{"compound": "hexagonal MoTe2", "space_group": "No. 187", "system": "freestanding sheet, 1-layer", "method": "revTPSS", "electron affinity [eV]": 3.9, "experiment": "MoTe2 (P63/mmc): electron affinity = 4.14 eV (film, 5.6 nm, UPS valence edge combined with the Tauc gap)"}
{"compound": "rhombohedral ordered In0.6Al0.4Sb", "space_group": "No. 160", "system": "(11-20) face, 6.8 Å slab", "method": "TASK", "electron affinity [eV]": 4.1}
{"compound": "HfPt2S3Se3", "space_group": "Cm", "system": "sheet, 3 layers", "method": "optB86b-vdW", "remark": "doubtful", "electron affinity [eV]": 5.3}
{"compound": "tetragonal Na2CdSiSe4", "space_group": "No. 82", "system": "(100) face, 13.4 Å slab", "method": "DFT-PBEsol", "electron affinity [eV]": 3.7}
{"compound": "monoclinic SnSi2Ge3", "space_group": "No. 12", "system": "(110) face, 7.9-Å-thick slab passivated with hydrogen", "method": "DFT-HSE06", "electron affinity [eV]": 3.3}
{"compound": "orthorhombic Ba2TiS3Se", "space_group": "No. 71", "system": "(010) face, 12.2 Å slab", "method": "DFT-PBEsol", "electron affinity [eV]": 4.3}
{"compound": "BiSeBr", "system": "freestanding sheet", "method": "DFT-PBEsol", "remark": "doubtful", "electron affinity [eV]": 4.6}
{"compound": "RbReO4", "space_group": "I41/a", "system": "(001) surface, 6.5 Å film", "method": "AM05", "electron affinity [eV]": 3.0}